Calculated properties

In2Al2P3Sb in R3m (+1% biaxial strain in the (11-20) plane) was studied in HSE, where its calculated band-gap energy equals 1.01 eV.
Within r²SCAN0, Hg4SSe2Te in Pmm2 is found to have a calculated band-gap energy of 0.64 eV.
Within HSEsol+SOC, CdAuCs<sub>2</sub>I in P4/nmm (at 4 gigapascals) is found to have a calculated band-gap energy of 0.00 eV.
Within rMS-RPBEl, Sc2Se in I4/mmm is found to have a calculated band-gap energy of 0.00 eV.
Within GW (G₀W₀@HSE06), Al<sub>2</sub>ZnGeO<sub>6</sub> in R3 (keeping the ZnAl<sub>2</sub>SnO<sub>6</sub> lattice) is found to have a calculated band-gap energy of 5.99 eV.
W2AlGaS8 in Cm (+2.25% shear strain between [010] and [100]) was studied in TM (remark: doubtful: the gap is so narrow that the bands may be crossed or inverted), where its calculated band-gap energy equals 0.02 eV.
AlInN<sub>2</sub> in P-4m2 (at 1.5 gigapascals) was studied in LDA, where its calculated band-gap energy equals 1.25 eV. Experimentally, Al0.5In0.5N (alloy, wurtzite, P63mc) has an optical gap of 2.56 eV (film, sputtered on sapphire, degenerate n-type 10^20-10^21 cm-3, Burstein-Moss shifted).
Within mBEEF, SnGe<sub>3</sub>S<sub>4</sub> in Pm (-1.2% biaxial strain parallel to (001)) is found to have a calculated band-gap energy of 1.11 eV. In the lab, Ge0.75Sn0.25S (Pnma) shows a band gap of 1.4 eV (nanostructure, diffuse reflectance).
Within HSE12s, LuScHf2Ge8 in Cm is found to have a calculated band-gap energy of 0.00 eV.
Within RS-DDH, CuTaO3 in C2/m is found to have a calculated band-gap energy of 3.44 eV. As measured, CuTaO3 (R-3c) has a band gap of 2.23 eV (powder, diffuse reflectance).
monoclinic BaCO<sub>3</sub> was studied in vdW-DF-cx, where its calculated band-gap energy equals 4.55 eV.
Within evGW@r²SCAN, AlScB<sub>2</sub>N<sub>4</sub> in Pm is found to have a calculated band-gap energy of 4.17 eV.
RhIrRuTa in Pmmm (keeping the TaRuIrCo lattice) was studied in r²SCAN, where its calculated band-gap energy equals 0.00 eV.
Within rSCAN, CoPtSi<sub>2</sub> in P2<sub>1</sub> is found to have a calculated band-gap energy of 0.00 eV.
Al<sub>4</sub>TaTi in Amm2 was studied in HSE12, where its calculated band-gap energy equals 0.00 eV.
Ag2ZnHfTe4 in I-4 was studied in N12, where its calculated band-gap energy equals 0.94 eV.